Simulation summary

* AlB2-type VB2 (P6/mmm), -2.4% biaxial strain in the (0001) plane: WC electronic DOS in a window of about ±0.2 eV centered on the Fermi energy 0.423 states/eV per atom, ⟨v$_F$⟩ 4.825 10⁵ m/s, energy relative to the unstrained structure 22.14 meV atom⁻¹, ⟨σ$_∥$⟩ (tension positive) -19.46 GPa
* hexagonal MoClI$_3$ (P6$_3$mc, #186): r²SCAN+D3(BJ) net magnetic moment μ 0.40 μ_B/atom
* rhombohedral Zn$_6$CdSe$_7$ (R3m, #160): HSE06 conduction-band effective mass 0.13 m0
* wurtzite germanium carbide: PBEsol cell volume per atom 11.9 Å³/atom
* tetragonal cadmium tin phosphide (P$\bar{4}$m2, #115): mTASK conduction-band effective mass 0.10 m0; vs experiment: CdSnP2 (I-42d): electron mass = 0.035 m_e (density-of-states)
* awaruite (FeNi$_3$), (111) plane strained biaxially by +4.5%: rMS-RPBEl cell volume per atom 11.5 Å³/atom; vs experiment: unstrained FeNi3 (Pm-3m): volume = 11.14 Å³/atom (diffraction)
* Cd2HgS2Te (I-4m2): AK13 mean high-frequency relative permittivity 6.165, polarization-averaged long-wavelength refractive index 2.483
* monoclinic indium bismuthide (P2$_1$/m, #11): r2SCAN electronic DOS in a window of about ±0.4 eV centered on the Fermi energy 0.470 states/eV per atom
* tetragonal AlInSe$_2$ (I$\bar{4}$2d, #122), at 2 GPa: mTASK computed energy gap 2.22 eV
* trigonal V$_3$HfS$_5$Te$_3$ (P3m1, #156): r²SCAN+D3(BJ) formation energy -0.89 eV atom⁻¹
* rhombohedral GaAg$_3$Ca$_2$ (R$\bar{3}$m, #166): LDA formation energy -0.37 eV atom⁻¹
* monoclinic VZrSe$_4$ (P2/m, #10): vdW-DF-C09 (remark: doubtful: it includes the strain energy of another functional's geometry) formation energy -1.02 eV atom⁻¹